Simulation summary

Compound  Symmetry  Case  Method  Remark  Calculated energy gap [eV]  measured
MgZnTe2  Pna21  (010) surface, 8.9 Å film  HISS  -  3.6  -
Cs3HSe2O8 phase III  -  -  HSE06  -  6.1  -
InGa3N2Sb2  R3m  -  HSE06  -  0.0  -
MgCd2Te3  Cmc2_1  -  sX-LDA  -  1.7  -
HgZn2S3 (010) surface  Cmc2_1  10.2 Å film  r2SCAN  -  1.4  -
Ba2ScSnO6  P4/mmm  -  HISS  -  0.0  -
Sn2Ge2TeSe3  Cm  -  SCAN0  -  1.2  -
BaAuSn  P63/mmc  (11-20) surface, 9.4 Å film  rev-vdW-DF2  -  0.0  -
Sc2Ni6B  Fm-3m  -  LDA  -  0.0  -
Ir3ZnGa2 (110) surface  P4/mmm  6.4 Å film  r2SCAN+SOC  -  0.0  -
Mg2Ni3P (10-10) surface  P6_3/mmc  8.5 Å film  r2SCAN  -  0.0  -
MoSiGe  P3_212  -  rSCAN  doubtful: the gap is so narrow that the bands may be crossed or inverted  0.1  -
niobium disulphide  P-6m2  nanosheet, 2 layers  HSE06+D3(BJ)  -  0.0  bulk NbS2 (P63/mmc): band gap = 0 eV (a metal, no gap)
CaWO4  I41/a  -  HISS  -  6.6  -
Y2IrIn  P4/mmm  -  HSE06  -  0.0  -
Na4LiI5 (100) surface  Immm  6.7 Å film  PBEsol  -  3.0  -